Computed values

compound & symmetry & method & remark & result & observed \\
\hline
Ba4SnI5 & C2/m & hybrid DFT (HSE06) & - & computed least direct gap 0.61 eV & - \\
Ta3I7 & Cmce & hybrid DFT (HSE06) & - & computed least direct gap 1.23 eV & - \\
strontium zinc oxide & Pnma & DFT (PBE) & - & computed least direct gap 2.12 eV & SrZnO2 (Pnma): band gap = 3.95 eV (nanostructure, optical absorption edge) \\
Ba3Sr3Ta2O11 & P1 & hybrid DFT (HSE06) & - & computed least direct gap 4.66 eV; density 6.26 g/cm³; energy above competing phases 41 meV/atom & - \\
TbCu3S3 & R-3 & hybrid DFT (HSE06) & 4f levels left out & computed least direct gap 2.51 eV & TbCu3S3 (trigonal, P-3): band gap = 1.62 eV (conductivity) \\
Cs2CaGe4 & R3 & hybrid DFT (HSE06) & - & computed least direct gap 1.87 eV; density 3.87 g/cm³; energy above competing phases 83 meV/atom & - \\
Tl2TeBr6 & Fm-3m & hybrid DFT (HSE06) & - & computed least direct gap 2.64 eV & Tl2TeBr6 (P4/mnc): optical gap = 2.06 eV (optical) \\
KPbBrF2 & Cmcm & r²SCAN+rVV10 & - & computed least direct gap 4.78 eV & - \\
Cs2CuInBr6 & P4/mmm & HSEsol & - & computed least direct gap 0.68 eV; density 4.99 g/cm³; energy above competing phases 67 meV/atom & - \\
calcium nitride & P-3m1 & hybrid DFT (HSE06) & - & computed least direct gap 3.04 eV & Ca3N2 (α, anti-bixbyite, Ia-3): band gap = 1.55 eV \\
Ba2SrWO6 & R-3 & HSEsol & - & computed least direct gap 4.50 eV; density 6.95 g/cm³; energy above competing phases -38 meV/atom & - \\
Cs2LiCoF6 & P-3m1 & hybrid DFT (HSE06) & - & computed least direct gap 5.48 eV & - \\